Formula & Symmetry & Case & Method & Remark & Result & observed \\
\hline
CdZn$_4$SSe$_4$ & No. 8 & Se$_\text{i}$[0] defect, 30-atom cell, chemical potentials of the pure elements & revPBE & doubtful: it includes the strain energy of another functional's geometry & E$_f$ 2.7 eV & - \\
Li$_2$ZnSnSe$_4$ & No. 82 & - & DFT (PBE) & - & a-axis length 5.979 Å; unit-cell edge length c 11.42 Å & - \\
WMoS$_4$ & No. 8 & nanosheet, 1 layer thick & DFT-LDA & doubtful & conduction-band effective mass 0.44 m_0 & - \\
zinc-blende AlP(110) surface & - & t$_{film}$ = 7.8 Å & HSE06@PBE & - & theoretical minimum direct band gap 2.580 eV & bulk AlP (cubic, F-43m): smallest direct gap = 3.6 eV (4.2 K, at Γ point) \\
ZrCl4 & P2/c & - & optB88-vdW & - & theoretical widest band gap in the vicinity of the Fermi level 3.367 eV; theoretical HOMO-LUMO gap 3.367 eV & - \\
Mg6SiSnGe & Imm2 & - & DFT (PBE) & doubtful: it includes the strain energy of another functional's geometry & formation energy -0.2 eV/atom & - \\
WRuO4 & Cmmm & - & AM05 & - & theoretical electronic band gap 0.0 eV & - \\
Ge$_3$Si$_3$N$_8$ & No. 44 & N$_\text{i}$[0] defect, 28-atom supercell & DFT (PBE) & doubtful & net μ$_{spin}$ per cell 0.500 μB; highest spin moment of any atom 0.204 μB & - \\
Li$_2$ZnSi$_3$ & No. 8 & Li$_\text{Si}$[0] defect (next to 3 Li and 4 Si), 24-atom supercell & DFT (PBE) & - & density of electronic states g(E) within roughly 0.4 eV on either side of the Fermi level 0.229 states/eV per atom & - \\
Ni$_2$B & No. 140 & Cu$_\text{Ni}$ defect, 1 out of 16 & DFT (PBEsol) & - & ΔE$_{sub}$ 0.6 eV & - \\
WSSe & No. 160 & - & MS2 & - & theoretical electronic band gap 0.9 eV & WSSe (R3m): optical gap = 1.84 eV (film, 1 layer, photoluminescence band centre) \\
Cs$_2$GeF$_6$ & No. 164 & - & DFT (PBEsol) & - & largest normal-mode wavenumber at the simulation cell's Brillouin-zone center 568.8 1/cm & - \\
PbBr$_2$(100) surface & No. 136 & t$_{film}$ = 10.6 Å & DFT (PBEsol) & - & surface energy γ 0.1 J/m^2 & - \\
MgZn3Si4N8 & P1 & - & DFT (PBEsol) & - & average bond length from Mg to its 4 closest atoms 2.070 Å & - \\
ZnGeAsP & No. 24 & - & DFT (PBE) & - & average bond length from As to its 4 closest atoms 2.462 Å & - \\
Ge2SSe & - & neutral Ge vacancy (next to 2 S and 1 Se) in a sheet, 32-atom cell, from the pure elements & revPBE & doubtful: it includes the strain energy of another functional's geometry & E$_f$ 0.3 eV & - \\